{"compound": "zinc diarsenide (ZnAs2)", "space_group": "No. 33", "method": "PET-OMat-S+D3(BJ) (machine-learned potential)", "V/N [Å^3/atom]": 23.4, "experimental value": "ZnAs2 (P21/c): volume = 23.29 Å³/atom (diffraction)"}